First-principles data

1. YPbPS (space group P4/mmm): DFT (r2SCAN) enthalpy of formation -1.24 eV/atom
2. CsI (space group Fm-3m): DFT (PBEsol) (remark: without LO-TO splitting) highest-frequency Γ mode without LO–TO splitting 62 cm⁻¹ [measured: CsI (Pm-3m): highest zone-centre phonon 63.71 cm⁻¹ (measured phonon dispersion)]
3. Pt3Si5Ti2Zr2 (space group C2): DFT (PBEsol) near-Fermi-level density of states (DOS, window half-width ≈ 0.4 eV) 0.616 states/eV per atom
4. cubic zirconium oxide (space group Fm-3m): DFT (PBEsol) (remark: without LO-TO splitting) highest-frequency Γ mode without LO–TO splitting 566 cm⁻¹ [measured: ZrO2 (monoclinic, P21/c): highest zone-centre phonon 753 cm⁻¹ (powder, Raman spectroscopy)]
5. AlBN2 (space group R3m), at a pressure of 5 GPa: DFT (PBEsol) calculated direct gap E_g,dir 3.810 eV
6. Li2MoO4Zr (space group P-6m2), ε_biax = +1.5% in the (0001) plane: DFT (PBEsol) near-Fermi-level density of states (DOS, window half-width ≈ 0.2 eV) 0.687 states/eV per atom, strain energy per atom 4.009 meV per atom
7. alpha-NbPd3: DFT (PBE) V/N 15.6 Å^3/atom [measured: volume 14.90 Å³/atom (diffraction)]
8. CuGaO8W2 (space group P2), [001], [010] shear strain component = +2.25%: DFT (PBEsol) calculated direct gap E_g,dir 0.591 eV
9. TaNbO5 (space group P2/m), +2.25% shear strain between [001] and [010]: PET-OMat-S (machine-learned potential) strain energy per atom 0.409 meV per atom, shearing stress (τ) 0.932 GPa
10. AuGe2NiPd2 (space group P-6m2): DFT (r2SCAN) (remark: doubtful: it includes the strain energy of another functional's geometry) enthalpy of formation -0.09 eV/atom
11. AsBrZn2 (space group R3m): PBE+D3(BJ) lowest optical phonon frequency at Γ (imaginary shown as negative) 39.36 cm⁻¹
12. Mg6S5Se (space group P3m1), ε_biax = -2% in the (10-10) plane: SCAN calculated band-gap energy 3.43 eV
13. AlLi2Ru (space group F-43m): DFT (r2SCAN) near-Fermi-level density of states (DOS, window half-width ≈ 0.2 eV) 0.360 states/eV per atom, average Fermi velocity 5.893 10⁵ m/s
14. Al7As4Sb3 (space group R3m), ε_biax = +0.5% in the (0001) plane: DFT-LDA m_h* (harmonic average over directions) 0.269 mₑ, strain energy per atom 0.551 meV per atom, average in-plane normal stress (+ tensile, − compressive) 0.703 GPa
15. monoclinic gallium sesquisulfide: r²SCAN+rVV10 m_h* (harmonic average over directions) 0.775 mₑ
16. cadmium(II) chloride, isolated sheet, biaxial in-plane strain ε = +1.6%: DFT (PBE) ionization potential 8.19 eV